Simulation summary

3R-NbSe2 (R3m); DFT-LDA; DOS within ~0.2 eV of E<sub>F</sub> 0.892 states/eV per atom; mean Fermi velocity ⟨v<sub>F</sub>⟩ 2.574 10⁵ m/s
Ag2PdO2 (Immm); r2SCAN meta-GGA; volume per atom 13.6 Å³ per atom; vs measured: volume 13.56 Å³/atom (diffraction)
Mg2SnGeO4 (Pm); DFT (PBE) (remark: doubtful); electron effective mass m* 0.60 mₑ
ordered AlP<sub>0.5</sub>Sb<sub>0.5</sub> (P3m1); PET-MAD-S 1.6 (machine-learned potential); compression modulus 63 GPa
Ga5Al2PAs6 (Cm), Si substituting for Al (site 2 of 2), 1 in 6; r2SCAN+rVV10 (remark: doubtful: it includes the strain energy of another functional's geometry); substitutional energy 2.19 eV
LaOI (lanthanum oxide iodide) (P4/nmm); r2SCAN+rVV10; volume per atom 26.3 Å³ per atom; vs measured: volume 26.12 Å³/atom (diffraction)
titanium molybdenum nitride TiMoN<sub>2</sub> (P-3m1); DFT-LDA; a-axis length 2.816 Å; unit-cell edge length c 5.501 Å; calculated density 7.551 g cm⁻³; mean distance to the closest neighbouring atom 2.116 Å; minimum interatomic distance 2.102 Å
Pd (palladium), (001)-oriented surface, 3.9 Å thin film; DFT (PBE); WF 4.91 eV; vs measured: Pd (Fm-3m): work function 5 eV (photoelectric)
BaPd<sub>2</sub>NSb (P4mm); DFT (PBE); DOS within ~0.4 eV of E<sub>F</sub> 0.579 states/eV per atom
ordered Ge<sub>0.75</sub>Si<sub>0.25</sub>O<sub>2</sub> (Cmmm), neutral O interstitial, pure-element reservoirs, 24-atom supercell; r2SCAN meta-GGA (remark: doubtful: it includes the strain energy of another functional's geometry); formation energy 3.52 eV
B2 NiAl (Pm-3m), (110) surface, 4.1 Å film; DFT (PBEsol); DOS within ~0.2 eV of E<sub>F</sub> 0.739 states/eV per atom
R8 germanium(11-20) surface (R-3), H-capped slab of thickness 12.5 Å; DFT-LDA; valence band maximum below the vacuum level 4.04 eV
Hf<sub>2</sub>Si (dihafnium silicide) (I4/mcm), (101)-oriented surface, 14.0 Å thin film; WC; DOS within ~0.2 eV of E<sub>F</sub> 0.563 states/eV per atom
vacancy-ordered double perovskite cesium hexabromostannate(IV), (111)-oriented surface, 6.2 Å thin film; PBE+D3 (remark: doubtful: it includes the strain energy of another functional's geometry); surface energy σ 0.17 J/m^2
SnSi3 (P3m1), Sb substituting for Sn, 1 in 9; SevenNet-l3i5 (machine-learned potential); substitutional energy 0.13 eV
LiFeO<sub>2</sub> (lithium iron dioxide) (I4<sub>1</sub>/amd), (001)-oriented surface, 6.1 Å thin film; DFT (PBEsol); surface energy σ 0.72 J/m^2
VAl intermetallic (P4/mmm), Ga at the Al position, 6.25% Ga-doped; DFT (PBE); a-axis length 2.669 Å; unit-cell edge length c 4.023 Å; avg. dopant–NN distance (12 neighbors) 2.733 Å; ΔV<sub>atom</sub>/V<sub>atom</sub> -0.164 %
In3AlGa2S3Se3, sheet; DFT-LDA (remark: doubtful); valence band maximum below the vacuum level 6.03 eV
ordered SnSe<sub>0.5</sub>Te<sub>0.5</sub> (P2<sub>1</sub>/m), freestanding sheet, 2-layer stack; optB86b-vdW; valence band maximum below the vacuum level 4.49 eV
vanadium niobium oxide VNbO<sub>4</sub> (P-42<sub>1</sub>m), neutral Nb vacancy, 24-atom supercell; DFT (PBEsol); DOS within ~0.4 eV of E<sub>F</sub> 0.245 states/eV per atom; spin polarisation of the electronic states near the Fermi level 70.13 %; total magnetization of the cell 2.996 μ_B; maximum local spin moment 1.116 μ_B
BaSrTi<sub>2</sub>O<sub>6</sub> (BST 50/50) (R3m), As at the O position (6-fold site), substitution level 1/18; DFT-LDA (remark: doubtful: it includes the strain energy of another functional's geometry); substitutional energy 8.23 eV
Ta5NbC3 (Cm), V substituting for Ta (site 1 of 5), 20% V; r2SCAN meta-GGA; a-axis length 15.96 Å; b 3.090 Å; unit-cell edge length c 4.893 Å; avg. dopant–NN distance (3 neighbors) 2.082 Å; ΔV<sub>atom</sub>/V<sub>atom</sub> -3.242 %
Co2PdNi (R-3m), (11-20) surface, 5.1 Å film; DFT (PBEsol); mean distance to the closest neighbouring atom 2.373 Å; film thickness (nucleus to nucleus) 4.240 Å; minimum interatomic distance 2.302 Å
BN (boron nitride) (Fmm2), freestanding sheet, 2-layer stack; HSE06@PBE; calculated bandgap energy 5.44 eV; vs measured: BN (hexagonal, P63/mmc): band gap 5.9 eV (monolayer, 298 K, approximate value)